First-principles data

Ni7Cu3 [C2/m] by r²SCAN → minimum Ni–Ni interatomic distance 2.45 Å, dNN(Ni–Cu) 2.46 Å
Cd2PAt [I-42d] by r2SCAN+rVV10 → electron effective mass 0.11 m_e
La2Mo2C3 [C2/m] by r²SCAN → wavelength of the dip in R(λ) 480 nm, reflectivity at the bottom of the spectral dip 39 %
bismuth magnesium hafnium oxide Bi2MgHfO6 [R3] by r2SCAN shifted to the HSE06 gap → n∞ 2.25, high-frequency dielectric constant ε∞ 5.06, refractive index at a wavelength of 589 nm 2.33, birefringence in the long-wavelength limit 0.042, Δn(589 nm) 0.053, Abbe coefficient 22
intermetallic TiNiPdZn [I-4m2] by r²SCAN → ΔHf -0.49 eV per atom
intermetallic Pd6Cu5Ag [Cmmm] by r²SCAN → Pd 4d partial density of states at the Fermi level per eV per Pd atom 0.44, Cu 3d partial density of states at the Fermi level per eV per Cu atom 0.20, Ag 4d partial density of states at the Fermi level per eV per Ag atom 0.082
cesium calcium zinc fluoride Cs3CaZn2F9 [P-3m1] by r2SCAN shifted to the HSE06 gap → optical absorption edge at 1 μm⁻¹ (direct transitions only) 7.86 eV, calculated absorption onset relative to the band gap 0.42 eV, optical absorption edge at 10 μm⁻¹ (direct transitions only) 8.51 eV, direct-transition absorption coefficient α(589 nm) 0.00 per μm, ideal solar cell efficiency for a 0.5 μm thick absorber with direct absorption only 0.0 %
LiCoP2O7 [P1] by r2SCAN+U → ΔHf -2.21 eV per atom
Ti [Ibam] by r²SCAN → atomic volume 17.3 Å^3/atom; vs observed: Ti (P63/mmc): volume = 17.66 Å³/atom (diffraction)
yttrium manganese zinc carbide Y2MnZnC [P4/mmm] by r²SCAN → ⟨V_Bader⟩(Y) 16.2 Å³, ⟨V_Bader⟩(Mn) 18.1 Å³, ⟨V_Bader⟩(Zn) 29.5 Å³, ⟨V_Bader⟩(C) 15.6 Å³
intermetallic FeNiRh [I4mm] by r²SCAN → ε2 at 3 eV excluding the intraband (Drude) term 18, ε2 at 5 eV excluding the intraband (Drude) term 6.2
Au2GeSb [R-3m] by r²SCAN → Drude plasma frequency 8.90 eV, root-mean-square Fermi velocity 12.7 ×10⁵ m/s, figure of merit ρ0λ 8.18 ×10⁻¹⁶ Ω m², ħω_p,min 8.35 eV, largest intraband plasma frequency 9.17 eV, product of bulk resistivity and mean free path (ρ0λ) along the optimal axis 7.77 ×10⁻¹⁶ Ω m²
potassium radium tin telluride K2RaSnTe4 [I-42m] by r2SCAN with spin–orbit coupling → bandgap (r2SCAN, SOC included) 1.07 eV
intermetallic Sc2Pt9Ag [P4/mmm] by r²SCAN → reflectivity at 450 nm 66 %, reflectivity at 550 nm 65 %, reflectivity at 633 nm 54 %, reflectivity at 650 nm 52 %
calcium platinum nitride Ca2PtN2 [I4/mmm] by r2SCAN shifted to the HSE06 gap → calculated absorption onset relative to the band gap 0.35 eV, optical absorption edge at 10 μm⁻¹ (direct transitions only) 1.99 eV, ideal solar cell efficiency for a 0.5 μm thick absorber with direct absorption only 20.5 %
intermetallic Ca3Au4In2Ga2 [P-3m1] by r²SCAN → colour parameter L* 80, CIELAB a* 0.00, CIELAB b* -4, CIELAB chroma 4